DFT results

antifluorite diiridium phosphide by DFT (PBE) -> atomic volume 14.6 Å^3/atom [experiment: volume 14.19 Å³/atom (diffraction)]
ordered Sn0.5Si0.5O2 (I-4) by MACE-MPA-0 (machine-learned potential) -> atomic volume 18.6 Å^3/atom
AsW (I41md) by DFT-LDA -> atomic volume 15.7 Å^3/atom
c-boron nitride, at 2 GPa by r2SCAN meta-GGA -> atomic volume 5.9 Å^3/atom [experiment: BN (F-43m) at ambient pressure: volume 5.91 Å³/atom (diffraction)]
quartz (silicon(IV) oxide) (P3121) by DFT (PBE) -> atomic volume 13.4 Å^3/atom [experiment: volume 12.62 Å³/atom (diffraction)]
NaCl-type calcium monoselenide, +0.75% uniaxial strain along [001] by optB88-vdW -> atomic volume 26.1 Å^3/atom
L10 AuCu (P4/mmm) by DFT (PBEsol) -> atomic volume 14.2 Å^3/atom [experiment: volume 14.39 Å³/atom (diffraction)]
elemental rubidium (Im-3m), at 4 GPa by r2SCAN meta-GGA -> atomic volume 54.1 Å^3/atom [experiment: Rb (Im-3m) at ambient pressure: volume 88.70 Å³/atom (90 K, diffraction)]
CdPb3Te4 (R-3m) by DFT (PBEsol) -> atomic volume 31.7 Å^3/atom
SnP3 (R-3m) by PET-OMAD-S (machine-learned potential) -> atomic volume 20.3 Å^3/atom [experiment: volume 20.65 Å³/atom (diffraction)]
hexagonal close-packed elemental lithium, +3% uniaxial strain along [0001] by MEAM (force field) -> atomic volume 21.7 Å^3/atom [experiment: unstrained Li (P63/mmc): volume 21.34 Å³/atom (78 K, diffraction)]
TiTa2NbGe4 (I-4m2) by DFT (PBEsol) -> atomic volume 17.4 Å^3/atom
Nb3W3Al2 (R32) by DFT (PBE) -> atomic volume 16.5 Å^3/atom
Si2Sn2Sr (P-3m1) by DFT (PBE) -> atomic volume 27.3 Å^3/atom
bismuth oxysulphide (P-3m1) by DFT (PBE) -> atomic volume 19.4 Å^3/atom
cubic aluminium arsenide, +0.5% uniaxial strain along [001] by GFN1-xTB (tight binding) -> atomic volume 21.7 Å^3/atom [experiment: unstrained AlAs (F-43m): volume 22.67 Å³/atom (diffraction)]
boron monophosphide (P63/mmc) by PBEsol+D3(BJ) -> atomic volume 9.9 Å^3/atom [experiment: BP (F-43m): volume 11.77 Å³/atom (diffraction)]
hexagonal Li3P (P63/mmc), +2% biaxial strain in the (0001) plane by DFT (PBEsol) (remark: doubtful) -> atomic volume 14.9 Å^3/atom [experiment: unstrained Li3P (P63/mmc): volume 14.63 Å³/atom (167 K, diffraction)]
antifluorite disodium telluride, +1.6% uniaxial strain along [110] by DFT (PBE) -> atomic volume 33.6 Å^3/atom [experiment: unstrained Na2Te (Fm-3m): volume 32.60 Å³/atom (diffraction)]
dipotassium hexafluoronickelate (Fm-3m) by DFT (PBEsol) -> atomic volume 14.6 Å^3/atom
ordered AlP0.5As0.5 (P-4m2) by DFT-LDA -> atomic volume 21.1 Å^3/atom
BiNaSe2 (R-3m) by DFT (PBEsol) -> atomic volume 26.4 Å^3/atom
AlNTi2 MAX phase, at 15 GPa by r2SCAN meta-GGA -> atomic volume 12.1 Å^3/atom
zirconium (Fm-3m) by EAM (force field) -> atomic volume 23.3 Å^3/atom [experiment: Zr (Im-3m): volume 23.72 Å³/atom (diffraction)]
HfOS (P213) by PET-OMAD-S (machine-learned potential) -> atomic volume 14.9 Å^3/atom
N2Sr2Zn (I4/mmm) by PET-OMat-S (machine-learned potential) -> atomic volume 19.5 Å^3/atom [experiment: volume 19.24 Å³/atom (diffraction)]
Au3CsTe2 (P-3m1) by r2SCAN meta-GGA -> atomic volume 35.8 Å^3/atom
B19 IrMo (Pmma) by PW91 -> atomic volume 15.0 Å^3/atom [experiment: volume 14.64 Å³/atom (diffraction)]
molybdenum monoboride (P-6m2) by DFT-LDA -> atomic volume 10.9 Å^3/atom [experiment: MoB (I41/amd): volume 10.23 Å³/atom (diffraction)]
ordered AlP0.5Sb0.5 (P-4m2), +2% uniaxial strain along [100] by DFT (PBEsol) -> atomic volume 24.7 Å^3/atom
ordered In0.5Ga0.5N (R3m) by PET-OMAD-S (machine-learned potential) -> atomic volume 13.4 Å^3/atom
tetragonal diplatinum silicide, +1% biaxial strain in the (001) plane by DFT (PBE) -> atomic volume 16.1 Å^3/atom [experiment: unstrained Pt2Si (I4/mmm): volume 15.49 Å³/atom (diffraction)]